Formula & Space group & System & Theory & Calculated minimum direct band gap [eV] & expt. \\
\hline
LiCaAlF$_{6}$ (lithium calcium hexafluoroaluminate) & P$\bar{3}$1c & - & PBE+D3(BJ) & 7.961 & band gap 12.65 eV (single crystal, synchrotron VUV reflection and luminescence excitation spectra) \\
Y$_{4}$AlN$_{5}$ & R$\bar{3}$m & - & BLYP & 1.174 & - \\
Sr2MgGe2O7 & P-421m & - & HSE03 & 5.286 & - \\
altaite (lead monotelluride) & - & -1% (110) biaxial strain & PBE0@PBE & 1.613 & unstrained PbTe (rocksalt, Fm-3m): smallest direct gap 0.32 eV (300 K, direct) \\